Simulation summary

r²SCAN gives a S-for-O substitution (S_{O}) (next to 2 Ge and 1 Sn) in ordered Sn₀.₅Ge₀.₅O₂ in Cmmm (site fraction 1/16) a substitution energy of 4.06 eV.
BLYP+D3(BJ) predicts that the (112̄0) surface plane of CaZnSbH in R3m (6.4-Å-thick slab) has an electron affinity of 2.63 eV.
r²SCAN predicts that the (010) surface plane of Sr₂NiGe₂ in C2/m (4.3-Å-thick slab) has a mean distance to the nearest neighbour of 2.569 Å, a distance between the film's outermost nuclei of 4.786 Å and a shortest distance between two atoms of 2.333 Å.
PET-OMat-S (machine-learned potential) gives a neutral missing Zr atom (v_{Zr}) in ZrPd₃ in Pm3̄m (32-atom cell, Pd-rich growth conditions) a defect formation energy of -0.35 eV.
HSE06 predicts that a C-for-N substitution (C_{N}) (next to 3 In and 3 Sc) in ordered Sc₀.₅In₀.₅N in C2/c (site fraction 1/16) has a theoretical widest gap near the Fermi level of 1.541 eV, a theoretical gap between filled and empty levels of 0.000 eV and a largest spin moment on one atom of 0.439 μB.
LDA gives the (001) surface of BaCuAs in P213 (9.9 Å film) an ionization energy of 3.25 eV.
HSE06 predicts that Ag₂CdGeSe₂Te₂ in C2 has a theoretical widest gap near the Fermi level of 0.740 eV and a theoretical gap between filled and empty levels of 0.740 eV.
LDA gives the (110) surface plane of α-Fe (5.9-Å-thick slab) a work function of 5.28 eV. In the lab, it shows a work function of 5.12 eV ((110) face).
OFR2 gives the (110) surface plane of M-YTaO₄ (14.2-Å-thick slab) an electron affinity of 1.15 eV.
r2SCAN-L predicts that an Au-for-Si substitution (Au_{Si}) in BaSi₂ in P6/mmm (site fraction 1/24) (remark: doubtful: the cells may differ in a second way, such as a distortion that only some of them made, so their differences needn't come from the stated change) has a density of states within about 0.4 eV of the Fermi level of 0.475 states/eV per atom.
r2SCAN+rVV10 gives neutral Se on the Te site (Se_{Te}) (site 6 of 8) in Bi₄Sb₂SeTe₈ in P3m1 (45-atom supercell, referenced to the pure elements) (remark: doubtful: it includes the strain energy of another functional's geometry) a defect formation energy of -0.21 eV.
r²SCAN gives In substituting for Si in NbCoSi in P4/nmm (1 in 8) a density of states within about 0.4 eV of the Fermi level of 0.470 states/eV per atom.
LMBJ gives Cl substituting for O (10-fold site) in SrUO4 in R-3m (1 in 16) a theoretical widest gap near the Fermi level of 1.870 eV and a theoretical gap between filled and empty levels of 0.096 eV.
PET-MAD-S 1.6 (machine-learned potential) predicts that PtBiS in P2₁3 has a longitudinal speed of sound in a polycrystal of 3.513 km/s, a transverse speed of sound in a polycrystal of 1.714 km/s and an elastic Debye temperature of 206.3 K.
HSEsol gives SrCu₂O₃ in Cmmm a density of states within about 0.4 eV of the Fermi level of 0.235 states/eV per atom.
PBEsol predicts that neutral vanadium on the Ni site (next to 2 Ni, 4 V and 6 Zr) in ZrVNi in Amm2 (36-atom host supercell) has a density of states within about 0.4 eV of the Fermi level of 1.192 states/eV per atom.